{"formula": "cubic KMnF3", "case": "ferromagnetic (110) sheets with alternating magnetization", "xc": "GGA-PBEsol", "volume per atom [A^3/atom]": 14.5, "expt.": "KMnF3 (Pm-3m): volume 14.65 Å³/atom (293 K, diffraction)"}
{"formula": "Li2PtGa", "sg": "F-43m, No. 216", "case": "+1.5% (110) biaxial strain", "xc": "SevenNet-l3i5 (machine-learned potential)", "energy relative to the unstrained structure [meV/atom]": 2.625, "mean biaxial stress (tension positive) [GPa]": 1.934}
{"formula": "Pb2HfZrO6", "sg": "Fm-3m, No. 225", "xc": "LDA", "electron band mass [mₑ]": 0.27}
{"formula": "Nb2S5", "sg": "I4/mmm", "xc": "LDA", "crystallographic density D_x [g/cc]": 2.481, "avg. NN distance r_NN [Å]": 2.300, "length of lattice vector a [Å]": 6.387, "unit-cell parameter c [Å]": 11.36, "average distance from the S site to its 2 nearest neighbors [Å]": 2.317}